DFT results

| compound | symmetry | case | functional | remark | result | measured |
|---|---|---|---|---|---|---|
| GaAlAsSb | R3m, No. 160 | (0001) biaxial strain, ε = +2.4% | revPBE | - | calculated band gap 0.00 eV | - |
| Zn2Mn2AsSb | P4mm | - | PET-OMat-S (machine-learned potential) | - | volume 16.7 Å³ per atom | - |
| Fe2AlB2 MAB phase | - | (001) biaxial strain, ε = -1.6% | PBE | - | magnetic moment 0.54 μB per atom | unstrained Fe2AlB2 (Cmmm): saturation moment per atom 0.48 μB (2 K, saturation magnetisation) |
| YGaAlN3 | Imm2, No. 44 | - | PBE | - | hole mass (harmonic mean over directions) 0.421 m_e | - |
| AuGaC2O6 | R-3, No. 148 | - | LDA | - | density 6.207 g/cm³; mean distance to the nearest neighbour 1.469 Å; lattice constant a 4.673 Å; lattice constant c 16.41 Å; mean distance from the Ga site to its 6 nearest neighbours 1.958 Å | - |
| CaZn3O4 | Amm2, No. 38 | - | LDA | doubtful | hole mass (harmonic mean over directions) 0.770 m_e | - |
| MnNi | Amm2 | +3% uniaxial strain along [010], other dimensions held | PET-OMat-S (machine-learned potential) | - | energy relative to the unstrained cell 4.190 meV/atom; uniaxial stress, positive in tension 3.607 GPa | - |
| Pd3NiGe2Si2 | Pm, No. 6 | uniaxially strained by -0.75% along [100] | PBE | - | volume 15.1 Å³ per atom | - |
| HfGeO4 | P-4m2 | - | rSCAN | - | electron effective mass 0.27 electron masses | - |
| BeZnO2 | P3m1, No. 156 | uniaxially strained by -0.5% along [1-100] | PBE | without LO-TO splitting | highest zone-center phonon 821 cm⁻¹ | - |
| rutile (TiO2) | - | (001) biaxial strain, ε = +2.25% | r2SCAN | - | energy relative to the unstrained cell 11.34 meV/atom; mean in-plane stress, positive in tension 7.849 GPa | - |
| YHF | F-43m, No. 216 | - | PBE | - | formation energy -1.94 eV per atom | - |